Simulation summary

## tungsten beryllium boride (W₂BeB₂) (Immm, no. 71)
DFT (r2SCAN) results
density: 13.48 g/cm³
energy above competing phases: 31 meV/atom
cohesive energy: 6.76 eV/atom
states at Fermi level: 0.35 per eV per atom

## rubidium neptunium oxide (Rb₂NpO₄) (I4/mmm, no. 139)
DFT-PBE results
net magnetic moment: 0.0 μB per atom

## CsNO₃ (Pmmn, no. 59)
DFT (r2SCAN) results
formation energy: -1.1 eV per atom
experiment: CsNO3 (P31): formation enthalpy = -118.11 kcal/mol (298 K)

## lithium scandium zirconium oxide (LiScZr₂O₆) (Pmc2₁, no. 26)
DFT (r2SCAN) results
net magnetic moment: 0.0 μB per atom

## cesium potassium tin telluride (CsKSnTe₃) (Cmcm, no. 63)
DFT-PBE results
net magnetic moment: 0.0 μB per atom

## rubidium iron oxide (Rb₃FeO₃) (C2/m, no. 12)
r2SCAN+rVV10 results
computed least direct gap: 2.10 eV

## uranium arsenide (UAs₂) (P4/nmm, no. 129)
DFT-PBE results
volume: 21 Å³ per atom
experiment: volume = 21.15 Å³/atom (diffraction)

## CsPt2ScTe6 (P-31m)
r2SCAN with spin-orbit coupling results
spin splitting at the valence edge in r2SCAN: 0.000 meV
Rashba coefficient of the valence edge in r2SCAN: 0.00 eV Å
spin splitting at the conduction edge in r2SCAN: 0.000 meV
Rashba coefficient of the conduction edge in r2SCAN: 0.00 eV Å
valley splitting of the valence edge in r2SCAN: 0.000 meV

## scandium rhenium oxide (ScRe₂O₆) (P2₁/c, no. 14)
DFT (r2SCAN) results
formation energy: -2.3 eV per atom

## copper manganese bromide (CuMnBr₄) (I4̄, no. 82)
hybrid DFT (HSE06) results
computed band gap: 1.9 eV

## copper tantalum oxide (Cu₃Ta₄O₁₂) (Immm, no. 71)
the learned potential PET-MAD, at its own relaxed structure and not DFT's results
volume in a learned potential, at its own relaxed structure: 11.42 Å³ per atom
formation energy in a learned potential, at its own relaxed structures: -2.344 eV per atom
energy above rivals in a learned potential, at its own relaxed structures: 88 meV per atom

## cesium sodium selenide (CsNaSe) (P4/nmm, no. 129)
hybrid DFT (HSE06) results
formation energy: -1.2 eV per atom

## Co3Zn5Ga4 (P4/mmm)
DFT (r2SCAN) results
net magnetic moment: 0.0 μB per atom

## LaMgNi intermetallic (Pnma, no. 62)
DFT-PBE results
shear modulus: 14 GPa
Young's modulus: 38 GPa

## lead palladium oxide (PbPdO₂) (Imma, no. 74)
HSE06+D3 results
formation energy: -0.8 eV per atom

## MnSc2CrO7 (C2/m)
r2SCAN+U results
formation energy: -2.8 eV per atom

## titanium zinc boride (Ti₂ZnB₂) (P6̄m2, no. 187)
DFT (r2SCAN) results
bulk modulus: 152 GPa

## cesium manganese fluoride (CsMn₂F₆) (Imma, no. 74)
hybrid DFT (HSE06) results
band gap by HSE06: 1.13 eV

## BaLaO2Br (Cmmm)
r2SCAN+D3 results
formation energy: -3.2 eV per atom

## cerium mercury fluoride (CeHg₂F₈) (I4̄2m, no. 121)
r2SCAN+rVV10 results
computed band gap: 2.1 eV

## Sr2AuP (R-3m)
hybrid DFT (HSE06) results
computed least direct gap: 0.98 eV

## cobalt chromium oxide (CoCrO₄) (Cmcm, no. 63), start: r²SCAN
G0W0 from r2SCAN results
band gap by G0W0 from r2SCAN: 1.87 eV
least direct gap within one spin by G0W0 from r2SCAN: 1.91 eV
splitting of the conduction edge between the spins by G0W0 from r2SCAN: 0.00 eV
splitting of the valence edge between the spins by G0W0 from r2SCAN: 0.00 eV

## barium iron copper antimonide (BaFeCu₅Sb₂) (P4/mmm, no. 123)
r2SCAN+rVV10 results
volume: 19 Å³ per atom

## tetragonal YOF
hybrid DFT (HSE06) results
computed least direct gap: 6.95 eV
density: 5.14 g/cm³
energy above competing phases: 21 meV/atom
experiment: YOF (R-3m): band gap = 7.2 eV (powder); YOF (phase not stated): density = 5.18 g/cm³

## titanium nickel arsenide (TiNiAs) (Pnma, no. 62)
r2SCAN+rVV10 results
density: 7.45 g/cm³
energy above competing phases: -45 meV/atom
cohesive energy: 5.15 eV/atom
states at Fermi level: 0.64 per eV per atom

## Li2BaSrBr6 (Pm)
BEEF-vdW results
density: 3.91 g/cm³

## MgMn2F6 (P42/mnm)
r2SCAN+U results
formation energy: -3.2 eV per atom

## cesium copper cadmium selenide (CsCuCdSe₂) (I4̄m2, no. 119)
DFT (r2SCAN) results
volume: 27 Å³ per atom

## lithium iron platinum oxide (LiFePt₃O₈) (R3̄m, no. 166)
DFT (r2SCAN) results
formation energy: -1.0 eV per atom

## niobium bromide (NbBr₃) (Pmmn, no. 59)
r2SCAN+D4 results
largest atomic moment: 0.60 μB
magnetisation: 0.00 T
lead of parallel spins over the best other order: -6 meV per magnetic atom

## wolframite-type GaTaO₄
DFT (r2SCAN) results
density: 8.22 g/cm³
energy above competing phases: -15 meV/atom
cohesive energy: 6.38 eV/atom

## BaPbF6 (R-3)
r2SCAN+rVV10 results
density: 6.52 g/cm³
cohesive energy: 4.34 eV/atom